Simulation summary

ScTaO4 [I-4m2] / LDA / formation energy -3.56 eV atom⁻¹
TaNbO5 [I4mm] / PBE / volume per atom 19.2 A^3/atom
trigonal ordered ZnS0.5Se0.5 [P3m1, no. 156] / PET-OMAD-S (machine-learned potential) / volume per atom 20.8 A^3/atom
LiGaO2 [Cmmm] / PBEsol / volume per atom 11.4 A^3/atom [measured: LiGaO2 (Pna21): volume = 10.75 Å³/atom (diffraction)]
CrB-type CaSi [Cmcm] / WC (remark: doubtful) / avg. Fermi velocity vF 3.492 10⁵ m/s
SnO2, sheet, -1% uniaxial strain in its plane, at right angles to a shortest lattice vector / vdW-DF2 (remark: doubtful) / hole effective mass (harmonic mean over directions) 4.126 m0
orthorhombic Si8Ti3V [C222, no. 21], (001) plane strained biaxially by -1% / PBEsol / volume per atom 13.2 A^3/atom
orthorhombic ordered In0.5Al0.5P0.5Sb0.5 [Pmm2, no. 25], (010) plane strained biaxially by +0.75% / r2SCAN / energy difference ΔE with respect to the unstrained lattice 1.176 meV atom⁻¹ / mean in-plane stress (negative in compression) 0.923 GPa
monoclinic MgO3Zn2 [Cm, no. 8] / PBE0@PBE / theoretical VBM–CBM gap 3.86 eV [measured: MgO3Zn2 (alloy, P63mc): band gap = 3.99 eV (film, optical transmission)]
orthorhombic Cd2GeO4Zn [Amm2, no. 38], 6 GPa / LDA / volume per atom 11.6 A^3/atom
AlTaO4 [C2/m], -1.5% uniaxial strain along [010] / PBE (remark: doubtful) / conduction-band effective mass 1.33 m0
tetragonal MoO2PbS [P4/mmm, no. 123] / MACE-MPA-0 (machine-learned potential) / volume per atom 17.4 A^3/atom
shandite-type Pb2Rh3S2, (0001) plane strained biaxially by -1% / LDA / density of states within about 0.2 eV of the Fermi energy 0.484 states/eV per atom / energy difference ΔE with respect to the unstrained lattice 2.274 meV atom⁻¹ / mean in-plane stress (negative in compression) -2.368 GPa
ScNiSb [F-43m], on the lattice of ScPtSb / LDA (remark: doubtful: the gap is so narrow that the bands may be inverted) / conduction-band effective mass 0.91 m0
orthorhombic ordered Ba0.5Sr0.5RuO3 [Amm2, no. 38] / r2SCAN (remark: doubtful: it includes the strain energy of another functional's geometry) / formation energy -1.91 eV atom⁻¹
monoclinic ordered InSbSe0.5Te2.5 [Cm, no. 8] / LAK (remark: doubtful) / density of states within about 0.2 eV of the Fermi energy 0.095 states/eV per atom
rhombohedral HgMn2Ni4Si [R-3m, no. 166] / optB88-vdW / theoretical VBM–CBM gap 0.00 eV
ZrMo2O8 [C2/c], +2% uniaxial strain along [100] / PBE / volume per atom 13.5 A^3/atom [measured: unstrained ZrMo2O8 (C2/c): volume = 13.00 Å³/atom (diffraction)]
monoclinic ordered Hf0.5Ti0.5Cl4 [P2, no. 3], +3% [001] uniaxial strain, lateral dimensions fixed / PBE+D3(BJ) / mean nearest-neighbor separation 2.322 Å / shortest Cl–neighbor distance in the first coordination shell 2.183 Å / longest Cl–neighbour distance in the first coordination sphere 2.646 Å
YFe5 [P6/mmm] / PBEsol / volume per atom 13.5 A^3/atom [measured: volume = 13.90 Å³/atom (diffraction)]
tetragonal H4InRb [I-4m2, no. 119] / PET-OMAD-S (machine-learned potential) / volume per atom 18.5 A^3/atom
cubic AgCl6GaK2 [Fm-3m, no. 225], (111) plane strained biaxially by -1.5% / HSE06@PBE / theoretical Eg (direct) 2.041 eV
BiI3, 2D slab / PBE+D3 / electron affinity 4.03 eV
cubic HfN8Si5 [F-43m, no. 216] / LDA / theoretical VBM–CBM gap 3.15 eV
α-N4Si3, uniaxial strain ε = +1.5% along [1-100] / PBEsol / a 7.852 Å / lattice parameter c 5.619 Å / mass per unit volume 3.136 g/cm^3 / mean nearest-neighbor separation 1.735 Å / shortest N–neighbor distance in the first coordination shell 1.727 Å / longest N–neighbour distance in the first coordination sphere 1.757 Å [measured: unstrained N4Si3 (trigonal, P31c): density = 3.17 g/cm³; unstrained N4Si3 (α, P31c): a = 7.752 Å (X-ray diffraction)]
Bi2Te3 [R-3m], +1.6% biaxial strain in the (0001) plane / PBE+D3(BJ) (remark: without LO-TO splitting) / highest optical phonon frequency at Γ 136 cm^-1 [measured: unstrained Bi2Te3 (rhombohedral tetradymite-type, R-3m): highest zone-centre phonon = 138.7 cm⁻¹ (single crystal, 15 K, polarized Raman)]
monoclinic ordered GaP0.625As0.375 [Pm, no. 6] / LDA / volume per atom 20.6 A^3/atom
tetragonal Ba2O6PbZr [I4/m, no. 87] / PBEsol (remark: doubtful) / hole effective mass (harmonic mean over directions) 2.672 m0
cubic CdO3Ta [Pm-3m, no. 221] / vdW-DF / density of states within about 0.2 eV of the Fermi energy 0.417 states/eV per atom / shear modulus (VRH average) 60.23 GPa / aggregate Young's modulus Y (VRH) 163.2 GPa / elastic stiffness coefficient c11 348.5 GPa / elastic stiffness coefficient c12 107.2 GPa / elastic stiffness coefficient c44 36.32 GPa
Mo2Se6Ti, 2D slab, lattice fixed to that of TiMo2S6 / PBEsol / mean nearest-neighbor separation 2.483 Å / vertical height h between the lowest and highest atoms 3.640 Å / avg. NN distance at the Se site (3 neighbors) 2.518 Å
beta-Ti / LDA / density of states within about 0.2 eV of the Fermi energy 2.283 states/eV per atom / avg. Fermi velocity vF 3.000 10⁵ m/s
trigonal Ge3S4Se2 [P-3m1, no. 164] / PBE+D3(BJ) / formation energy -0.28 eV atom⁻¹